Hf2Ge [#140], at 9 GPa; PBEsol; lattice parameter a: 6.422 Å; c: 5.165 Å; density ρ: 13.40 g/cc; mean NN distance: 2.694 Å; shortest Hf–X distance (X in the first shell): 2.750 Å; longest Hf–X distance (X = first-shell neighbor): 3.433 Å [experiment: Hf2Ge (I4/mcm) at ambient pressure: a = 6.596, c = 5.291 Å (polycrystal, X-ray powder diffraction)]
MoWC2 [#164]; PBEsol; single-crystal elastic constant C33: 860.4 GPa; single-crystal elastic constant C44: 329.1 GPa; Poisson's ratio νH in the Hill approximation: 0.238; polycrystalline longitudinal elastic wave velocity vl: 7.605 km s⁻¹; polycrystalline transverse sound velocity: 4.461 km s⁻¹; ΘD (elastic): 675.9 K
TiCd [#129], +3% biaxial strain in the (001) plane; r2SCAN; calculated electronic band gap: 0.00 eV
TiTaAl2 [#139]; PET-OMat-S (machine-learned potential) (remark: without LO-TO splitting); top zone-centre optical mode: 306 cm⁻¹
TaMo3 [#123]; PBEsol; ρ(300 K): 4.4 μΩ cm
hexagonal diamond Si; PBEsol; calculated electronic band gap: 0.30 eV [experiment: band gap 1.2 eV (4-layer polytype, optical transmission)]
CaNiH3 [#221]; PBEsol; mean atomic volume: 8.4 Å³ per atom [experiment: volume 8.96 Å³/atom (diffraction)]
zinc-blende ZnS [#216], +2.4% biaxial strain in the (001) plane; PBE; electron band mass: 0.18 mₑ [experiment: unstrained ZnS (zincblende, F-43m): electron mass 0.34 m_e (average mass at zone centre)]
fluorite CaF2, -3% biaxial strain in the (001) plane, other dimensions held; LDA; hole effective mass mh* harmonically averaged over directions: 1.632 mₑ
rock-salt NaCl [Fm-3m]; PBEsol; K0: 27 GPa [experiment: bulk modulus 23.8 GPa (adiabatic)]
InAl2N3 [#119], -4.5% biaxial strain in the (001) plane; PBEsol; energy relative to the unstrained structure: 36.48 meV atom⁻¹; average of the two in-plane principal stresses (tension taken as positive): -11.52 GPa
InP, -2.25% uniaxial strain along [001], other dimensions held; PBE+D3; calculated Eg^dir: 0.700 eV [experiment: unstrained InP (F-43m): band gap 1.35 eV (300 K)]
YGaN2 [#156], -2.25% biaxial strain in the (11-20) plane; mBJ; electron band mass: 0.23 mₑ
Hf2RuC [#194]; MACE-MPA-0 (machine-learned potential); E_f: -0.64 eV/atom
antifluorite Na2S, at 1.5 GPa; PBEsol; Poisson's ratio νH in the Hill approximation: 0.272; polycrystalline longitudinal elastic wave velocity vl: 5.591 km s⁻¹; polycrystalline transverse sound velocity: 3.131 km s⁻¹; ΘD (elastic): 370.6 K
fluorite-type LaH2 [Fm-3m]; WC; average DOS within approximately ±0.2 eV of the Fermi level: 0.316 states/eV per atom; mean Fermi velocity ⟨vF⟩: 5.112 10⁵ m/s
BeZnS2 [#156], -1% uniaxial strain along [0001]; SevenNet-0 (machine-learned potential); energy relative to the unstrained structure: 0.716 meV atom⁻¹; tension-positive uniaxial stress: -1.326 GPa
L12 LaSn3 [#221]; revPBE (remark: doubtful); average DOS within approximately ±0.2 eV of the Fermi level: 0.621 states/eV per atom; mean Fermi velocity ⟨vF⟩: 5.936 10⁵ m/s
Li2CuPb [#216]; PBEsol (remark: without LO-TO splitting); top zone-centre optical mode: 360 cm⁻¹
TiTa2Al [#123]; PBEsol; K0: 163 GPa
GaAl2N3 [#139]; PBEsol; lattice parameter a: 2.906 Å; c: 12.35 Å; density ρ: 5.277 g/cc; mean NN distance: 2.028 Å; shortest Ga–X distance (X in the first shell): 2.055 Å; longest Ga–X distance (X = first-shell neighbor): 2.091 Å
zinc-blende AlP [#216], +1.6% biaxial strain in the (110) plane; GFN1-xTB (tight binding); energy relative to the unstrained structure: 4.618 meV atom⁻¹; average of the two in-plane principal stresses (tension taken as positive): 2.124 GPa
rorisite (CaFCl) [P4/nmm]; PBEsol (remark: without LO-TO splitting); top zone-centre optical mode: 340 cm⁻¹
zinc-blende SiGe [F-43m], +0.5% biaxial strain in the (001) plane; HSE06; calculated Eg^dir: 2.521 eV
beta-SiC, at 8 GPa; PBE; mean atomic volume: 10.1 Å³ per atom [experiment: SiC (F-43m) at ambient pressure: volume 10.35 Å³/atom (diffraction)]
NiRuCu2 [#139]; PBEsol; mean atomic volume: 11.8 Å³ per atom
AuSn3 [#221]; PBE; mean Fermi velocity ⟨vF⟩: 8.873 10⁵ m/s; GH: 6.67 GPa; Young's modulus E in the Hill approximation: 19.30 GPa; single-crystal elastic constant C11: 62.99 GPa; single-crystal elastic constant C12: 58.58 GPa; single-crystal elastic constant C44: 13.40 GPa
AgLi [I41/amd], on the lattice of AgAl; optB88-vdW; average DOS within approximately ±0.2 eV of the Fermi level: 0.340 states/eV per atom; mean Fermi velocity ⟨vF⟩: 8.358 10⁵ m/s
RhRu3 [#187]; MACE-MPA-0 (machine-learned potential) (remark: without LO-TO splitting); top zone-centre optical mode: 228 cm⁻¹
β-PdCu; r2SCAN; ρ(300 K): 3.7 μΩ cm [experiment: resistivity 5.48 μΩ cm (polycrystal, 295 K, resistometry)]
Hf [P6/mmm]; PET-OMat-S (machine-learned potential); GH: 51.94 GPa; Young's modulus E in the Hill approximation: 132.1 GPa; single-crystal elastic constant C11: 173.5 GPa; single-crystal elastic constant C12: 73.81 GPa; single-crystal elastic constant C13: 38.45 GPa; single-crystal elastic constant C33: 217.4 GPa [experiment: Hf (P63/mmc): shear modulus 55.8 GPa (single crystal, Hill average of measured single-crystal constants); Hf (alpha, hcp, P63/mmc): Young's modulus 137 GPa (293 K)]
Pt2Ga3 [P-3m1], -0.75% biaxial strain in the (0001) plane; PBEsol; ρ(300 K): 15.3 μΩ cm